[r²SCAN] NaScSe2 (space group P-3m1): calculated min. direct gap = 2.302 eV
[TASK] Sr2PbO4 (space group P21/m), at 4 GPa: calculated band-gap energy = 2.77 eV [experiment: Sr2PbO4 (orthorhombic Pbam) at ambient pressure: band gap = 1.75 eV (powder, 300 K, UV-Vis diffuse reflectance)]